Simulation summary

EAM (force field) run on CoNiCu2 (space group I-4m2), (100) surface, 5.3 Å film finished: E_surf = 1.74 J m⁻²
PBE+U run on ScCu3In2O6 (space group C2/m), (010) surface, 9.8 Å film finished: E_vac − E_CBM = 3.68 eV
MACE-MPA-0 (machine-learned potential) run on trinickel silicide (Ni₃Si) (space group P4/mmm, #123), neutral Ni vacancy (VNi) (site 2 of 2), (001) biaxial strain ε = +2%, 32-atom cell, Si-rich limit finished: defect formation energy = 0.74 eV
DFT (PBE) run on Hf₂Nb₃WN₆ (space group P3m1, #156), neutral Nb vacancy (VNb) (site 2 of 3), 48-site supercell finished: average outward movement of the atoms coordinating the defect site = 0.064 angstrom, max. displacement of host atoms = 0.091 angstrom
WC run on cubic perovskite STO, Nb dopant on a Ti site (NbTi), 1-in-8 replacement (remark: doubtful: it includes the strain energy of another functional's geometry) finished: energy of substitution = 1.35 eV
AM05 run on K₂RuMoO₆ (space group P4/mmm, #123), neutral H in an interstitial position (Hᵢ), 30-site supercell finished: electronic DOS in a window of about ±0.4 eV centered on the Fermi energy = 0.320 states/eV per atom
MS2 run on Mo₄S₄SeTe₃ (space group P3m1, #156), Cl dopant on a S site (ClS) (site 3 of 4), dopant: Cl, 25% finished: electronic DOS in a window of about ±0.4 eV centered on the Fermi energy = 0.293 states/eV per atom
DFT-LDA run on bcc indium, (110) surface, thickness t = 16.2 Å finished: electronic DOS in a window of about ±0.2 eV centered on the Fermi energy = 0.530 states/eV per atom
DFT (PBEsol) run on RbKMg2F6 (space group P4/mmm), neutral K-on-Mg antisite, 30-atom cell finished: average outward movement of the atoms coordinating the defect site = 0.247 angstrom, max. displacement of host atoms = 0.297 angstrom
DFT (PBEsol) run on Mg2SnSiN4 (space group I-4), under +3% of biaxial strain in the (001) plane finished: cell parameter a = 4.852 angstrom, cell length c = 8.400 angstrom
PET-OMat-S (machine-learned potential) run on Ta₃NbV₂N₆ (space group P6̄, #174) finished: arithmetic mean of the Voigt and Reuss shear moduli = 152.7 GPa, isotropic Young's modulus in the Voigt–Reuss–Hill (VRH) scheme = 390.6 GPa, single-crystal elastic constant C11 = 469.7 GPa, single-crystal elastic constant C12 = 226.8 GPa, single-crystal elastic constant C13 = 161.7 GPa, single-crystal elastic constant C33 = 614.2 GPa
DFT (PBE) run on Sn3SiGe4 (space group Cm), neutral Sn vacancy (site 2 of 3), 32-atom cell, from the pure elements finished: defect formation energy = 1.71 eV
r2SCAN meta-GGA run on AgTiGe, thin film exposing the (101̄0) face, thickness: approx. 12 Å, indexing: ordered cell, substitution: Pd for outermost Ag finished: electronic DOS in a window of about ±0.2 eV centered on the Fermi energy = 0.492 states/eV per atom, spin polarisation near the Fermi level = 38.51 %, maximum spin magnetic moment on a single atom = 0.903 μB
DFT (PBEsol) run on YAuPb, thin film exposing the (110) face, thickness of about 10 Å, with substitution of the outermost Au by Ir finished: ⟨d_NN⟩ = 2.761 angstrom, vertical height h between the lowest and highest atoms = 7.347 angstrom, substituent–host nearest-neighbor distance in the film = 2.615 angstrom
HSE06@PBE run on AlBN2 (space group P-6m2) finished: calculated band gap E_g = 4.30 eV
DFT (PBE) run on Ti₂HfCN₂ (space group P3̄m1, #164), Mo dopant on a Ti site (MoTi), 1-in-8 replacement finished: electronic DOS in a window of about ±0.4 eV centered on the Fermi energy = 0.299 states/eV per atom
DFT (PBEsol) run on ordered Zr₀.₅Hf₀.₅Si (space group P2₁/m, #11) finished: heat of formation = -0.96 eV atom⁻¹
PET-OMat-S (machine-learned potential) run on GeSiCSn (space group P3m1, #156) finished: volume = 19.0 Å3/atom
MACE-MPA-0 (machine-learned potential) run on Ge3Si3N8 (space group R3), neutral N interstitial, 28-atom cell, from the pure elements finished: defect formation energy = 3.15 eV
revPBE run on TiB (space group Pnma), (001) surface, 6.8 Å film (remark: doubtful: it includes the strain energy of another functional's geometry) finished: E_surf = 3.14 J m⁻²
r2SCAN meta-GGA run on CdBiS₂I (space group C2/m, #12) (remark: doubtful) finished: harmonic mean of the directional hole effective masses = 0.581 mₑ
DFT (PBE) run on Hf₅CP₂N₂ (space group Cm, #8) finished: volume = 14.5 Å3/atom
HSE06@PBE run on InGa2P3 (space group P3m1), (11-20) surface, 5.9 Å film finished: calculated smallest direct gap = 1.422 eV
DFT-LDA run on rhombohedral perovskite cesium germanium triiodide finished: volume = 39.4 Å3/atom [experiment: volume 42.79 Å³/atom (293 K, diffraction)]
DFT (PBEsol) run on ordered In₀.₂₅Al₀.₇₅N (space group P3m1, #156), (112̄0) surface, thickness t = 6.4 Å finished: E_surf = 1.82 J m⁻²
DFT (PBEsol) run on SnGeSSe (space group R3m, #160), neutral S vacancy (VS), pure-element reservoirs, 28-atom supercell finished: defect formation energy = 2.09 eV
PET-MAD-S 1.6 (machine-learned potential) run on AlInB₂N₄ (space group Cm, #8) finished: maximum zone-centre vibrational frequency of the computational cell = 1217 cm-1
revPBE+D3(BJ) run on ordered InP₀.₅As₀.₅ (space group P4̄m2, #115) finished: calculated E_LUMO − E_HOMO = 0.129 eV
DFT (PBE) run on InGaSb2 (space group Cm), (010) surface, 11.6 Å film finished: calculated band gap E_g = 0.00 eV [experiment: bulk Ga0.5In0.5Sb (alloy, F-43m): band gap 0.34 eV]
DFT (PBEsol) run on Mg₃SSeTe (space group P3m1, #156) finished: heat of formation = -1.11 eV atom⁻¹
PBEsol+D3(BJ) run on Mg3Zn2O5 (space group Immm), (001) surface, 15.0 Å film (remark: doubtful: it includes the strain energy of another functional's geometry) finished: E_surf = 2.69 J m⁻²
DFT (PBE) run on Ca₂HfZrTe₆ (space group P2₁/c, #14) finished: energy of mixing ΔE_mix (reference states: CaHfTe₃ and CaZrTe₃, both in space group Pnma) = -0.320 meV per atom